crystal & space group & method & result & lab value \\
\hline
Sc$_{2}$Co & #140 & LAK & spin moment of Sc 0.00 μB; spin moment of Co 1.51 μB & - \\
Sc$_{2}$Al & #194 & rVV10 & spin moment of Sc 0.00 μB & - \\
C15 ScCo$_{2}$ & - & optB88-vdW & spin moment of Sc 0.20 μB; spin moment of Co 0.99 μB & - \\
D019 Sc$_{3}$In & - & revTPSS & spin moment of Sc 0.33 μB & ordered moment 0.051 μB (for Sc, magnetisation) \\
C14 ScFe$_{2}$ & - & BLYP & spin moment of Sc 0.37 μB; spin moment of Fe 1.70 μB & - \\